Computed values

HSE06 run on Co3CuAl4 (P4/mmm) (remark: without LO-TO splitting) finished: highest zone-center phonon = 430 cm⁻¹
PET-OMAD-S (machine-learned potential) run on SnZrICl5 (P1) finished: transverse speed of sound in a polycrystal = 1.438 km/s, elastic Debye temperature = 152.9 K
PET-OMAD-S (machine-learned potential) run on Mg2Cd3S4Se (Imm2), -0.75% biaxial strain in the (001) plane finished: energy relative to the unstrained cell = 0.391 meV/atom, mean in-plane stress, positive in tension = -0.344 GPa
LDA run on KHI2 (I4/mcm) finished: volume = 30.6 Å³ per atom
LDA run on rock-salt MgS finished: calculated band gap = 2.57 eV
PBEsol run on TiTaMoRh (F-43m) (remark: doubtful: two programs disagree under PBEsol) finished: phonon-limited resistivity at 300 K = 13.1 μΩ cm
r2SCAN-L run on Mg3Ca (Fm-3m) finished: density of states within about 0.2 eV of the Fermi level = 0.556 states/eV per atom, mean Fermi velocity = 6.287 10⁵ m/s
PET-OMat-S (machine-learned potential) run on Ti2NbSi2 (P4/mbm), uniaxial strain ε = -3% along [110] finished: volume = 15.4 Å³ per atom
PET-OMat-S (machine-learned potential) run on Mg4CuGa (I422) (remark: without LO-TO splitting) finished: highest zone-center phonon = 256 cm⁻¹
PET-OMat-S (machine-learned potential) run on BiSc3In2N6 (P3m1) finished: volume = 12.9 Å³ per atom
r²SCAN run on FeCo2Ga (Fm-3m), uniaxial strain ε = -1.5% along [111] finished: lowest optical phonon at the zone centre (negative if imaginary) = 225.3 cm⁻¹
rev-vdW-DF2 run on CdI2-type SiS2 (P-3m1) (remark: without LO-TO splitting) finished: highest zone-center phonon = 558 cm⁻¹; vs measured: SiS2 (bulk chain structure of edge-sharing tetrahedra, Ibam): highest zone-centre phonon = 630 cm⁻¹ (Raman)
HSE06+D3 run on Mo2SSe2Te (Pm) (remark: without LO-TO splitting) finished: highest zone-center phonon = 421 cm⁻¹
GW (G0W0 from HSE06) run on Be4Te3Se (Amm2) finished: calculated band gap = 3.08 eV
r²SCAN run on Nb3CuAu2Zn6 (Cmmm), -3.6% uniaxial strain along [010] (remark: doubtful) finished: energy relative to the unstrained cell = 4.966 meV/atom
HISS run on Hg4S3Se (Cm) finished: volume = 26.2 Å³ per atom